Ti₃Ru₃C₂N₄ in P3m1 / MACE-MPA-0 (machine-learned potential) / formation energy -0.5 eV/atom
L12 AgCu₃ in Pm-3m / PET-OMAD-S (machine-learned potential) / volume 13 Å³/atom
Ca₂H₃Cl in P-3m1 / r2SCAN / volume 14 Å³/atom
FeTaO4 in I-4m2 / PBEsol+DMFT / largest lasting moment of a d shell in the paramagnet 4.707 μB / largest instantaneous moment of a d shell 4.735 μB
CsBrF₂ in R-3m / HSE06+BSE / binding energy of the lowest direct exciton 3.081 eV / energy of the lowest bright exciton 3.585 eV
Si₄Ge₂SnC in Cm / revTPSS / density of states within about 0.4 eV of the Fermi level 0.180 states/eV per atom
WRu₃ in Pm-3m / HSE03 / volume 14 Å³/atom
Sn₂SSe₂Te in P3m1 / SCAN+rVV10 / density of states within about 0.2 eV of the Fermi level 0.210 states/eV per atom
Ba₂ZnH₆ in P-3m1 / WC+SOC / hole mass (harmonic mean over directions) 0.427 m_e
SrPdAuSi₂ in F222 / PBEsol / density of states within about 0.4 eV of the Fermi level 0.445 states/eV per atom
chalcopyrite silver aluminum disulfide, at 1.5 gigapascals / r2SCAN / lowest optical phonon at the zone centre (negative if imaginary) 33.38 cm⁻¹ / mean electronic relative permittivity 5.304 / long-wavelength refractive index (mean over directions) 2.303 / birefringence (extraordinary less ordinary index) -0.080 [measured: AgAlS2 (chalcopyrite, I-42d) at ambient pressure: refractive index 2.3]
germanium(IV) sulfide in I-42d, ε_[110] = +2.4%, uniaxial / r2SCAN / mean transverse strain -0.553 %
rock-salt SrSe in Fm-3m, -2.4% biaxial strain in the (001) plane / PET-MAD-S 1.6 (machine-learned potential) / energy relative to the unstrained cell 13.79 meV/atom / mean in-plane stress, positive in tension -3.180 GPa
CoSnSb in F-43m / N12 / volume 19 Å³/atom
Sn₂SiGeSe₆ in R3 / MACE-MPA-0 (machine-learned potential) / bulk modulus 47 GPa
Sn₃Ge₈Pb in P3m1, ε_biax = -1.5% in the (11-20) plane / GFN1-xTB (tight binding) / lowest optical phonon at the zone centre (negative if imaginary) 21.50 cm⁻¹
MoPdZn₂ in P4/mmm / OFR2 / formation energy -0.2 eV/atom
CdO in Fm-3m / LDA / volume 13 Å³/atom [measured: volume 12.95 Å³/atom (diffraction)]
NbNiSn in F-43m, at 4.5 GPa / MACE-MPA-0 (machine-learned potential) / volume 17 Å³/atom
Ba₂LaTaO₆ in R-3, ε_biax = +2.4% in the (10-10) plane / MACE-MPA-0 (machine-learned potential) / volume 17 Å³/atom
ZrV2CuN in P4/mmm / PBEsol / lowest optical phonon at the zone centre (negative if imaginary) 92.98 cm⁻¹
Ba₂InAuAs₂ in P-6m2 / SevenNet-0 (machine-learned potential) / shear modulus (Hill average) 6.13 GPa / Young's modulus (Hill average) 17.34 GPa / elastic constant C11 52.72 GPa / elastic constant C12 46.19 GPa / elastic constant C13 21.76 GPa / elastic constant C33 35.47 GPa
RbFeS₂ in C2/c, using the RbFeSe₂ cell parameters / r2SCAN / magnetic moment 0.0 μB/atom
scandium dioxide in C2/m, ε_[100] = -1.5%, uniaxial / PBEsol / volume 10 Å³/atom